Calculated properties

Task: estimate the a test of r2SCAN's magnetic order (no splitting calculated) result for CuO [P42/m].
Answer: HSE06 mean altermagnetic band splitting 0.000 eV

Task: estimate the r²SCAN result for tetragonal AlFeRh<sub>2</sub> [P4/mmm].
Answer: atomic volume 13.2 A^3/atom

Q: What does r²SCAN give for Fe2VGe [Fm-3m]?
A: The enthalpy of formation is -0.14 eV per atom.

Task: estimate the r2SCAN+U result for ε-OTi.
Answer: crystal density 5.06 g/cc, decomposition energy (negative if stable) 13 meV/atom and electronic density of states at the Fermi level N(E<sub>F</sub>) 0.10 per eV per atom
In experiments on OTi (rock salt, Fm-3m), the density is 4888 kg/m³.

Q: What does r2SCAN+U give for monoclinic BiMnO<sub>3</sub> [C2/c]?
A: The shear modulus G is 59 GPa and the Young's modulus is 151 GPa.

Q: What does r²SCAN give for triclinic MoOS<sub>3</sub>Sr<sub>2</sub> [P-1]?
A: The atomic volume is 22.4 A^3/atom.

Q: What does r²SCAN give for WGa9 [C2/m]?
A: The crystal density is 7.10 g/cc, the decomposition energy (negative if stable) is 62 meV/atom, the E<sub>coh</sub> per atom is 3.34 eV per atom and the electronic density of states at the Fermi level N(E<sub>F</sub>) is 0.22 per eV per atom.

Task: estimate the r²SCAN result for hexagonal GaIr<sub>4</sub>Mn<sub>3</sub> (20-21) [P-6m2].
Answer: surface energy 2.15 J/m^2

Task: estimate the r²SCAN result for Ba3Sn3N4 [P21].
Answer: enthalpy of formation -0.58 eV per atom

Task: estimate the r²SCAN result for cubic Cs<sub>2</sub>Hg<sub>3</sub>Sn<sub>2</sub> (1 1 0) [I2<sub>1</sub>3].
Answer: surface energy 0.24 J/m^2

Task: estimate the HSE06+D3 result for ice XI (H<sub>2</sub>O).
Answer: atomic volume 10.0 A^3/atom
Experimentally, H2O (Cmc21) has a volume of 10.72 Å³/atom (diffraction).

Task: estimate the r²SCAN result for monoclinic Ca<sub>4</sub>Cu<sub>2</sub>Sn<sub>5</sub>Zn [Pm].
Answer: net magnetization 0.00 μB/atom

Q: What does r²SCAN give for monoclinic Fe<sub>10</sub>Ni<sub>7</sub>O<sub>24</sub> [C2/m]?
A: The enthalpy of formation is -1.46 eV per atom.

Task: estimate the r2SCAN+U result for triclinic BaCr<sub>2</sub>O<sub>5</sub>Pb [P-1].
Answer: highest magnetic moment on any atom 2.43 Bohr magnetons, magnetic polarization J 0.00 T and ferromagnetic stabilization energy relative to the lowest competing magnetic order -23 meV per magnetic atom

Q: What does r²SCAN give for triclinic Ag<sub>3</sub>O<sub>4</sub>PdY [P1]?
A: The enthalpy of formation is -1.21 eV per atom.

Task: estimate the r2SCAN+U result for Ba3VO5 [I4/mcm] (remark: the magnetic order is undecided).
Answer: highest magnetic moment on any atom 0.71 Bohr magnetons, magnetic polarization J 0.00 T and ferromagnetic stabilization energy relative to the lowest competing magnetic order 0.0 meV per magnetic atom